- Sn2CuAu (space group Pnnm): r²SCAN unit cell dimension a 5.271 angstrom, b-axis length 7.294 angstrom, cell length c 4.346 angstrom, density 9.897 g/cm^3, avg. NN distance rNN 2.687 angstrom, minimum first-shell distance around Cu 2.636 angstrom
- PtLi2H4 (space group I4/mmm): MACE-MPA-0+D3(BJ) (machine-learned potential) arithmetic mean of the Voigt and Reuss shear moduli 16.43 GPa, Hill Young's modulus EH 43.12 GPa, elastic tensor component C11 99.05 GPa, elastic tensor component C12 -1.66 GPa, elastic tensor component C13 16.55 GPa, elastic tensor component C33 82.78 GPa
- TaBaPO2 (space group P4/mmm): MACE-MPA-0 (machine-learned potential) volume 17.6 Å3/atom
- ErNbMo4 (space group F-43m), +2% uniaxial strain along [110]: GGA-PBEsol density 10.02 g/cm^3, avg. NN distance rNN 2.793 angstrom, minimum first-shell distance around Nb 3.076 angstrom, longest Nb–X distance (X = first-shell neighbor) 3.285 angstrom, average transverse strain -0.645 %
- HfTiS4 (space group P-3m1): PBE+D3(BJ) volume 19.9 Å3/atom
- Zr5Al2C3 (space group R-3m): PET-MAD-S 1.6 (machine-learned potential) E_f -0.84 eV/atom
- GaIn5SbAs5 (space group Cm): GGA-PBEsol density 5.577 g/cm^3, avg. NN distance rNN 2.593 angstrom, unit cell dimension a 16.00 angstrom, b-axis length 4.296 angstrom, cell length c 10.27 angstrom, β angle of the conventional unit cell 105.9 °
- TaWMo3P5 (space group P3m1), -0.8% biaxial strain in the (10-10) plane: GGA-PBEsol N(E) within ~0.2 eV of EF 0.396 states/eV per atom, total energy per atom referenced to zero strain 2.951 meV/atom, mean in-plane stress σ∥ (positive = tensile) -3.905 GPa
- MgCdZn2S4 (space group P3m1), -1.5% uniaxial strain along [11-20]: GGA-PBE volume 22.2 Å3/atom
- LaRhGe3 (space group I4mm), +2.4% biaxial strain in the (110) plane: r²SCAN calculated energy band gap 0.00 eV; vs observed: unstrained LaRhGe3 (I4mm): band gap = 0 eV (a metal, no gap)
- Fe5Ni3 (space group Cmmm): r²SCAN (remark: doubtful: it includes the strain energy of another functional's geometry) E_f 0.09 eV/atom
- BiSbSe3 (space group Cm), at 1.5 GPa: PET-OMat-S+D3(BJ) (machine-learned potential) volume 25.8 Å3/atom
- SnWSe4 (space group P3m1): LDA (remark: doubtful: it includes the strain energy of another functional's geometry) E_f -0.21 eV/atom
- ordered MoS1.5Se0.5 (space group P3m1), -3% uniaxial strain along [0001]: PBE+D2 hole eff. mass (directional harmonic avg.) 0.636 m₀
- Ta2LuYO8 (space group P2), +2.4% biaxial strain in the (010) plane, other dimensions held: r²SCAN hole eff. mass (directional harmonic avg.) 1.468 m₀, total energy per atom referenced to zero strain 17.85 meV/atom, mean in-plane stress σ∥ (positive = tensile) 9.837 GPa
- AlScZnO4 (space group R3m): MACE-MPA-0+D3(BJ) (machine-learned potential) compression modulus 156 GPa
- NiTiGe2 (space group Pmn21), -2.25% uniaxial strain along [100]: GGA-PBEsol longest Ti–X distance (X = first-shell neighbor) 2.644 angstrom, average transverse strain 1.065 %
- Au2P3 (space group C2/m), +0.8% uniaxial strain along [010]: GGA-PBEsol longest Au–X distance (X = first-shell neighbor) 2.347 angstrom, average transverse strain -0.329 %
- TiTaCo6 (space group P4/mmm), +2% uniaxial strain along [100], other dimensions held: GGA-PBEsol N(E) within ~0.2 eV of EF 1.175 states/eV per atom, total energy per atom referenced to zero strain 4.950 meV/atom, tension-positive uniaxial stress 7.052 GPa
- PdLi2O2 (space group Immm), +1% biaxial strain in the (100) plane: GGA-PBE calculated Eg (direct) 1.663 eV
- SnF2 (space group Fm-3m): GGA-PBE volume 17.3 Å3/atom; vs observed: SnF2 (P212121): volume = 18.11 Å³/atom (diffraction)
- rocksalt NbC: r²SCAN N(E) within ~0.2 eV of EF 0.363 states/eV per atom, Fermi-surface average of vF 8.253 10⁵ m/s
- Mn2YNaO6 (space group P-6m2): SevenNet-l3i5 (machine-learned potential) volume 11.5 Å3/atom
- AgTi3 (space group Pm-3m): PET-OMat-S (machine-learned potential) volume 17.2 Å3/atom; vs observed: AgTi3 (P4/mmm): volume = 17.31 Å³/atom (diffraction)